compound	space group	functional	result	experimental value
Eu2SiO4	P-3m1	DFT-r2SCAN	cell volume per atom 14.6 Å3/atom	Eu2SiO4 (Pnma): volume 14.10 Å³/atom (diffraction)
LuAl	Pm3̄m	DFT-r2SCAN	calculated density 7.88 g/cm^3; energy above the convex hull of competing phases 31 meV per atom; cohesion energy 4.38 eV atom⁻¹; DOS at the Fermi level 0.37 per eV per atom	-
SrTaO2N	Ima2	DFT-HSE06	net magnetization 0.00 μ_B/atom	-
Cs₃TeCl	P6₃/mmc	r2SCAN+rVV10	calculated density 4.30 g/cm^3; energy above the convex hull of competing phases 40 meV per atom; cohesion energy 2.88 eV atom⁻¹	-